{"formula": "Mn₂N (dimanganese nitride)", "sg": "Pbcn", "case": "FM spin arrangement", "xc": "DFT-HSE06", "largest local magnetic moment (spin contribution) [Bohr magnetons]": 2.858, "expt.": "Mn2N (ξ-Fe2N type, Pbcn): ordered moment = 1.4 μB (for Mn, 230 K, neutron diffraction)"}
{"formula": "Si₂C₃", "sg": "C2/m", "case": "+2% axial strain along [100] at fixed cross-section", "xc": "DFT-r2SCAN", "mean NN distance [Å]": 1.731, "shortest bond length from C to its first coordination sphere [Å]": 1.605, "maximum first-shell bond length around carbon [Å]": 1.950}
{"formula": "Ni₃PtPd₂", "sg": "R-3m", "case": "with the lattice vectors of Co₂PtNi₃", "xc": "PBEsol+DMFT", "largest long-lived d-shell local moment in the paramagnetic state [Bohr magnetons]": 0.326, "largest instantaneous d-shell moment m_inst [Bohr magnetons]": 1.040, "m*/m_band": 1.773}
{"formula": "ZnCu₂Ca₂O₂S₂", "sg": "I4/mmm", "xc": "DFT-PBEsol", "directional harmonic mean hole mass ⟨1/m_h*⟩⁻¹ [mₑ]": 0.690, "shear modulus (VRH average) [GPa]": 46.17, "modulus of elasticity (Hill average) [GPa]": 119.5, "stiffness matrix element C11 [GPa]": 204.9, "stiffness matrix element C12 [GPa]": 85.13}
{"formula": "YGe3", "sg": "Cmcm", "case": "at 2 GPa", "xc": "DFT-PBEsol", "elastic-constant Debye temperature T_D [K]": 374.5}
{"formula": "NbO", "sg": "P-6m2", "xc": "DFT-r2SCAN", "atomic volume [A^3/atom]": 11, "expt.": "NbO (Pm-3m): volume = 12.44 Å³/atom (diffraction)"}
{"formula": "PbMn₃", "sg": "P4mm", "xc": "rSCAN", "magnetic moment per atom [μ_B/atom]": 0.0}
{"formula": "Mo₃TaSe₈", "sg": "Imm2", "xc": "vdW-DF2", "theoretical energy gap [eV]": 0.0}